{"formula": "CuPt5P", "sg": "P4/mmm, no. 123", "case": "+1.5% (001) biaxial strain, out-of-plane dimension fixed", "xc": "r2SCAN meta-GGA", "density of states within about 0.2 eV of the Fermi level [states/eV per atom]": 0.771, "mean in-plane stress, positive in tension [GPa]": 7.335}
{"formula": "RhLi2Cs2O4", "sg": "Immm, no. 71", "xc": "r2SCAN meta-GGA", "volume [Å³ per atom]": 16.2}
{"formula": "CrSeBr", "sg": "C2/m, no. 12", "xc": "rVV10", "formation energy [eV per atom]": -0.75}
{"formula": "2H-MoTe2", "sg": "P63/mmc", "xc": "vdW-DF2", "volume [Å³ per atom]": 30.4, "measured": "volume 24.96 Å³/atom (diffraction)"}
{"formula": "BiAu2Pt2Ba2AsP2", "sg": "P4mm, no. 99", "xc": "r2SCAN meta-GGA", "formation energy [eV per atom]": -0.79}
{"formula": "Ba2SO", "sg": "Pnnm, no. 58", "xc": "HSE06 hybrid DFT", "lattice constant a [Å]": 7.389, "lattice constant b [Å]": 7.578, "lattice constant c [Å]": 3.886, "density [g/cm³]": 4.926, "mean distance to the nearest neighbour [Å]": 2.768}
{"formula": "Ga2Sc2Y3N7", "sg": "I4/mmm, no. 139", "xc": "r2SCAN meta-GGA", "computed smallest direct gap [eV]": 0.633}
{"formula": "CuCo3", "sg": "P-6m2, no. 187", "xc": "mBEEF", "computed band gap [eV]": 0.00}
{"formula": "Ti2Cu3Al", "sg": "Cmmm", "xc": "BLYP", "net magnetic moment [μB per atom]": 0.22}
{"formula": "Pt2VS2Se4", "sg": "P3m1, no. 156", "case": "NSP calculation", "xc": "r2SCAN+D3(BJ)", "volume [Å³ per atom]": 20.3}
{"formula": "Fe2Sb3", "sg": "R-3c", "xc": "HSE12", "remark": "doubtful", "volume [Å³ per atom]": 22.5}
{"formula": "VHfS3Te", "sg": "P3m1, no. 156", "xc": "rev-vdW-DF2", "volume [Å³ per atom]": 21.9}
{"formula": "ordered CdS0.25Se0.5Te0.25", "sg": "R3m, no. 160", "xc": "DFT (PBEsol)", "volume [Å³ per atom]": 22.7}
{"formula": "GaTaF3", "sg": "Pm-3m, no. 221", "case": "constrained to the VGaF3 lattice", "xc": "r2SCAN meta-GGA", "mean distance to the nearest neighbour [Å]": 2.228, "mean distance from the Ta site to its 6 nearest neighbours [Å]": 2.058}
{"formula": "O", "sg": "P4_2/mnm, no. 136", "xc": "HSE06+D3", "onset of strong absorption (10 per μm) [eV]": 8.435, "reflectance at 589 nm [%]": 1.783, "refractive index at 589 nm": 1.308, "extinction coefficient at 589 nm": 0.000, "refractive index at 193 nm": 1.414, "extinction coefficient at 193 nm": 0.000, "measured": "O2 (solid): refractive index 1.25 (4 K)"}
{"formula": "PdCoPt6Fe8", "sg": "P-1, no. 2", "xc": "DFT (PBEsol)", "net magnetic moment [μB per atom]": 1.65}